With DFT-r2SCAN, we obtain for orthorhombic Pb3ZrRu2O9 (space group Cmmm) a formation energy of -1.63 eV/atom. Calculations on monoclinic NaMnF4 (space group P2_1/c) ((001)-plane biaxial strain: +2%) with DFT-PBE yield a largest spin moment on one atom of 3.686 μB, an energy relative to the unstrained cell of 1.678 meV/atom and a mean in-plane stress, positive in tension of 1.370 GPa. When NaMnF4 (P21/c) is measured, the ordered moment is 3.52 μB (for Mn, at a low temperature, by neutron diffraction, on a powder). Calculations on orthorhombic InAlPAs (space group Pmm2) ((001)-plane biaxial strain: -4.5%) with DFT-PBEsol yield a lattice constant a of 3.885 Å, a lattice constant b of 3.910 Å, a lattice constant c of 6.045 Å, a density of 4.479 g/cm³, a mean distance to the nearest neighbour of 2.416 Å and a shortest distance from P to its first shell of neighbours of 2.363 Å. Calculations on trigonal InAl2As3 (space group P3m1) with PBE0@PBE yield a computed smallest direct gap of 2.197 eV. Calculations on rock-salt magnesium selenide (space group Fm-3m) with DFT-PBE yield a volume of 20.9 Å³/atom. With PET-OMat-S (machine-learned potential), we obtain for trigonal MoSi2C3 (space group P3m1) an elastic constant C44 of 67.91 GPa, a Poisson's ratio (Hill average) of 0.301, a longitudinal speed of sound in a polycrystal of 8.453 km/s, a transverse speed of sound in a polycrystal of 4.511 km/s and an elastic Debye temperature of 669.7 K. With SCC-DFTB (tight binding), we obtain for cubic Ag (elemental silver) (space group Fm-3m) (uniaxial strain ε = -1.5% along [110]) a density of states within about 0.2 eV of the Fermi level of 0.337 states/eV per atom, a mean Fermi velocity of 11.66 10⁵ m/s, an energy relative to the unstrained cell of -0.282 meV/atom and a uniaxial stress, positive in tension of -0.386 GPa. Calculations on hexagonal ErNi6Si6 (space group P6/mmm) with DFT-PBE yield a formation energy of -0.55 eV/atom. With DFT-r2SCAN, we obtain for trigonal TiMo3CN3 (space group P3m1) (-2.25% biaxial (11-20) strain at constant perpendicular cell length) a mean distance to the nearest neighbour of 2.113 Å, a shortest distance from C to its first shell of neighbours of 2.117 Å and a longest distance from C to its first shell of neighbours of 2.165 Å. Calculations on cubic GaAl3N4 (space group P-43m) ((001)-plane biaxial strain: -2%) with DFT-PBEsol yield an energy relative to the unstrained cell of 7.716 meV/atom and a mean in-plane stress, positive in tension of -5.873 GPa. Calculations on orthorhombic La3CrSnO8 (space group Cmcm) with DFT-r2SCAN yield a computed gap between filled and empty bands at the mesh's k-points, which can be wider than the band gap (0 if under 0.1 eV) of 0.22 eV. Calculations on tetragonal GaAlP2 (space group P-4m2) ((001)-plane biaxial strain: +1%) with DFT (LDA) yield a hole mass (harmonic mean over directions) of 0.279 m_e. Calculations on cubic HfCo2 (space group Fd-3m) ((001)-plane biaxial strain: -1%) with MACE-MPA-0 (machine-learned potential) yield a volume of 13.5 Å³/atom. Measurements on unstrained HfCo2 (Fd-3m) find a volume of 13.68 Å³/atom (diffraction). With WC, we obtain for WSe2 (space group P42/mnm) a volume of 21.0 Å³/atom. Measurements on WSe2 (P63/mmc) find a volume of 20.15 Å³/atom (diffraction). Calculations on Ge4S2SeTe (space group Pmmm) with DFT (LDA) yield a volume of 21.0 Å³/atom. Calculations on hexagonal Si3Sb4 (space group P6_3/m) with PET-OMat-S (machine-learned potential) yield a volume of 33.0 Å³/atom. Calculations on low cristobalite (silicon dioxide) with PBE0@PBE yield a computed band gap of 8.03 eV. In experiments on SiO2 (amorphous, fused silica), the band gap is 8.9 eV. Calculations on trigonal Mg4S2SeTe (space group P3m1) with SCAN yield a hole mass (harmonic mean over directions) of 0.497 m_e. With DFT-PBEsol, we obtain for hexagonal Fe2SSe (space group P-6m2) (under an applied pressure of 4 GPa) a density of states within about 0.2 eV of the Fermi level of 0.966 states/eV per atom and a mean Fermi velocity of 2.619 10⁵ m/s. With DFT-r2SCAN, we obtain for HfN (space group P-6m2) a density of states within about 0.2 eV of the Fermi level of 0.778 states/eV per atom and a mean Fermi velocity of 3.363 10⁵ m/s. Calculations on tetragonal Na5Sr2Bi3 (space group I4/mmm) with DFT-PBEsol yield a density of states within about 0.2 eV of the Fermi level of 0.026 states/eV per atom. Calculations on orthorhombic Fe2GaO4 (space group Imma) ((100)-plane biaxial strain: +1%) with DFT-PBEsol yield a longest distance from O to its first shell of neighbours of 2.043 Å and a strain normal to the (100) plane of -1.102 %. With DFT-PBEsol, we obtain for KSr2AsBr2 (space group P-6m2) an elastic Debye temperature of 197.3 K. With PBE+D3(BJ), we obtain for trigonal Mo2WS5Se (space group P3m1) a hole mass (harmonic mean over directions) of 0.773 m_e. With DFT (LDA), we obtain for Ga5AlN6 (space group Cm) (-1.2% uniaxial strain along [010]) a mean electron effective mass of 0.19 m_e. With GFN1-xTB (tight binding), we obtain for rhombohedral Co4GeSi3 (space group R3) a volume of 11.6 Å³/atom. With PW91, we obtain for tetragonal CaCoO2 (space group P4/mmm) (uniaxial strain ε = -2% along [100]) a net magnetic moment of 0.44 μB/atom. Calculations on tetragonal Li2TaPO6 (space group P4/m) (under an applied pressure of 2 GPa) with DFT-PBE yield a lattice constant a of 5.005 Å, a lattice constant c of 3.835 Å, a density of 5.563 g/cm³, a mean distance to the nearest neighbour of 1.880 Å, a shortest distance from Li to its first shell of neighbours of 2.347 Å and a longest distance from Li to its first shell of neighbours of 2.502 Å. With DFT-PBE, we obtain for tetragonal LiTlBr2 (space group P4/mmm) a mean electron effective mass of 0.37 m_e. Calculations on Li2Ni2TeO6 (space group C2/m) with DFT-r2SCAN yield a largest spin moment on one atom of 1.660 μB. Calculations on cubic Ca2Si (dicalcium silicide) (space group Fm-3m) with r2SCAN+D3(BJ) yield a Poisson's ratio (Hill average) of 0.216, a longitudinal speed of sound in a polycrystal of 6.305 km/s, a transverse speed of sound in a polycrystal of 3.796 km/s and an elastic Debye temperature of 401.7 K. Calculations on TaMo2CrN4 (space group P3m1) (at 6 GPa) with MACE-MPA-0 (machine-learned potential) yield a volume of 9.8 Å³/atom.